DFT results

Q: What does r²SCAN give for BaCdO2 (Pnma)?
A: The theoretical electronic band gap is 1.4 eV.

Q: What does HSEsol give for monoclinic Zr8Ag32TeSe31 (Cm)?
A: The theoretical electronic band gap is 1.8 eV.

Q: What does r2SCAN0 give for tetragonal Hf16CrBa15O48 (I4mm)?
A: The theoretical electronic band gap is 5.4 eV.

Task: estimate the DD-RSH-CAM result for 8H-silicon carbide (P6_3mc).
Answer: theoretical electronic band gap 2.9 eV
Experiment gives it a band gap of 2.86 eV (8H, indirect, exciton gap).

Task: estimate the r²SCAN result for monoclinic TlBSe3 (Cc).
Answer: theoretical electronic band gap 1.1 eV

Q: What does HSEsol give for orthorhombic InZnAgTe3 (C222_1)?
A: The theoretical electronic band gap is 1.2 eV.

Task: estimate the HSE result for baddeleyite-type niobium oxynitride (P2_1/c).
Answer: theoretical electronic band gap 2.8 eV
When NbON (P21/c) is measured, the band gap is 2.1 eV (film).

Q: What does r2SCAN+rVV10 give for LiAcS2 (P21/c)?
A: The theoretical electronic band gap is 2.6 eV.

Task: estimate the r2SCAN+rVV10 result for trigonal V2AgS4 (P3m1).
Answer: theoretical electronic band gap 0.0 eV

Q: What does HSE give for Ca47NiSn16O16 (Fmm2)?
A: The theoretical electronic band gap is 0.0 eV.

Task: estimate the r²SCAN result for hexagonal PdTc3 (P6_3/mmc).
Answer: theoretical electronic band gap 0.0 eV

Task: estimate the HSE result for monoclinic Zr8CN2 (C2/m).
Answer: theoretical electronic band gap 0.0 eV

Q: What does r²SCAN give for monoclinic La3O7P (C2/m)?
A: The theoretical electronic band gap is 4.5 eV.

Task: estimate the DD-r2SCANH result for fergusonite samarium niobate (remark: 4f levels left out).
Answer: theoretical electronic band gap 6.1 eV
In the lab, it shows a band gap of 4.95 eV (monoclinic fergusonite, powder, UV-vis diffuse reflectance).

Task: estimate the r²SCAN result for triclinic V7ZrSr32N32 (P1).
Answer: theoretical electronic band gap 0.5 eV

Q: What does HSE give for tetragonal Ga2GeSe (I-42d)?
A: The theoretical electronic band gap is 1.2 eV.

Q: What does r2SCAN+rVV10 give for tetragonal In3Au3Hg2Te8 (P-4)?
A: The theoretical electronic band gap is 0.0 eV.

Task: estimate the G0W0 with spin-orbit coupling result for cubic ZnMg3S4 (P-43m).
Answer: theoretical electronic band gap 4.9 eV

Task: estimate the r²SCAN result for orthorhombic Rh48W15Mg (Fmm2).
Answer: theoretical electronic band gap 0.0 eV

Task: estimate the evGW0 result for SrLaAgS3 (C2/m).
Answer: theoretical electronic band gap 2.5 eV

Q: What does r2SCAN+rVV10 give for orthorhombic AuK3Ge4 (Pmmn)?
A: The theoretical electronic band gap is 0.9 eV.

Q: What does GGA-PBEsol give for SrMg9Pt2 (I41/amd)?
A: The theoretical electronic band gap is 0.0 eV.

Task: estimate the HSE result for tetragonal RuPd23Sr8O32 (I-4m2).
Answer: theoretical electronic band gap 0.0 eV

Q: What does r2SCAN+U give for La15LuCu16O48 (R3)?
A: The theoretical electronic band gap is 0.7 eV.

Q: What does HSE give for orthorhombic Ti9Pb7O32 (Fmm2) (spin-paired calculation)?
A: The theoretical electronic band gap is 2.7 eV.

Q: What does HSE give for triclinic Tl2SiSe3 (P-1)?
A: The theoretical electronic band gap is 2.0 eV.
Measurements on Tl2SiSe3 (phase not stated) find a band gap of 2.1 eV.

Task: estimate the r²SCAN result for ZnAlAsS (Pca21).
Answer: theoretical electronic band gap 2.6 eV

Q: What does r2SCANh give for shandite-type Sn2Ni3S2 (R-3m)?
A: The theoretical electronic band gap is 0.0 eV.
In the lab, it shows a band gap of 0 eV (metallic, no gap).

Task: estimate the r²SCAN result for cubic Cr4AlSe8 (F-43m).
Answer: theoretical electronic band gap 0.0 eV

Task: estimate the r2SCAN0 result for monoclinic BeMg24Ca7O32 (Cm).
Answer: theoretical electronic band gap 7.3 eV

Task: estimate the HSE result for Dy2TeS2 (Pnma) (remark: 4f levels left out).
Answer: theoretical electronic band gap 0.7 eV

Task: estimate the HSE result for ZnAlON (Pca21).
Answer: theoretical electronic band gap 3.7 eV